Benchmark for CeCuGa3 (I4mm)

Volume. Measurements give 18.84 Å³/atom (293 K, diffraction). Calculations give 18.61 Å³/atom with r²SCAN.